With PBEsol, we obtain for zirconium monoarsenide (space group Fm-3m, No. 225) an atomic volume of 19.7 Å^3/atom. As measured, ZrAs (P63/mmc) has a volume of 20.16 Å³/atom (diffraction).